{"formula": "Ba2AlTaO6", "sg": "Fm-3m, cubic", "xc": "DFT-r2SCAN", "remark": "without LO-TO splitting", "top zone-centre optical mode [1/cm]": 785}
{"formula": "Sc2GaP", "sg": "Cmcm", "case": "-1% biaxial strain in the (001) plane", "xc": "DFT-PBEsol", "remark": "without LO-TO splitting", "top zone-centre optical mode [1/cm]": 390}
{"formula": "Nb4Cu", "sg": "Fmmm, orthorhombic", "xc": "DFT-PBEsol", "remark": "without LO-TO splitting", "top zone-centre optical mode [1/cm]": 227}
{"formula": "MgY2ScAs", "sg": "P4/mmm", "xc": "SevenNet-0 (machine-learned potential)", "remark": "without LO-TO splitting", "top zone-centre optical mode [1/cm]": 377}
{"formula": "Ta3RuCd2", "sg": "P4/mmm, tetragonal", "xc": "DFT-r2SCAN", "remark": "doubtful; without LO-TO splitting", "top zone-centre optical mode [1/cm]": 172}
{"formula": "Ti2Ni", "sg": "I4/mmm", "case": "+1.2% biaxial strain in the (001) plane", "xc": "PET-OMAD-S (machine-learned potential)", "remark": "without LO-TO splitting", "top zone-centre optical mode [1/cm]": 317}
{"formula": "Ti2TaIn", "sg": "P4/mmm, tetragonal", "xc": "PET-OMat-S (machine-learned potential)", "remark": "without LO-TO splitting", "top zone-centre optical mode [1/cm]": 237}
{"formula": "ordered In0.75Ga0.25Bi", "sg": "I-42m, tetragonal", "xc": "DFT-r2SCAN", "remark": "without LO-TO splitting", "top zone-centre optical mode [1/cm]": 174}
{"formula": "PtTe2", "sg": "P-3m1", "case": "+1% uniaxial strain along [11-20]", "xc": "DFT (LDA)", "remark": "without LO-TO splitting", "top zone-centre optical mode [1/cm]": 171}
{"formula": "LiAg3I4", "sg": "I-42m, tetragonal", "case": "+1% isotropic strain within the (001) plane", "xc": "DFT-r2SCAN", "remark": "without LO-TO splitting", "top zone-centre optical mode [1/cm]": 267}
{"formula": "CdMg4O5", "sg": "I-4m2", "case": "+6.75% shear strain between [001] and [100]", "xc": "DFT-r2SCAN", "remark": "without LO-TO splitting", "top zone-centre optical mode [1/cm]": 657}
{"formula": "Cs2CdCl3I", "sg": "I4mm, tetragonal", "case": "at the lattice parameters of Cs2PbCl3I", "xc": "DFT-PBEsol", "remark": "without LO-TO splitting", "top zone-centre optical mode [1/cm]": 243}
{"formula": "COS", "sg": "R3m, rhombohedral", "lab value": "COS (R3m): highest zone-centre phonon = 2004 cm⁻¹ (film, 65 K, infrared transmission at normal incidence)", "xc": "rVV10", "remark": "without LO-TO splitting", "top zone-centre optical mode [1/cm]": 1962}
{"formula": "In5NP2As2", "sg": "R3m, rhombohedral", "xc": "PET-MAD-S 1.6+D3(BJ) (machine-learned potential)", "remark": "without LO-TO splitting", "top zone-centre optical mode [1/cm]": 526}
{"formula": "TiCuZnIn", "sg": "Pmmm, orthorhombic", "xc": "DFT-r2SCAN", "remark": "without LO-TO splitting", "top zone-centre optical mode [1/cm]": 274}
{"formula": "TaNbCo3Cu", "sg": "R3m, rhombohedral", "case": "-1.5% isotropic strain within the (0001) plane", "xc": "DFT-r2SCAN", "remark": "without LO-TO splitting", "top zone-centre optical mode [1/cm]": 393}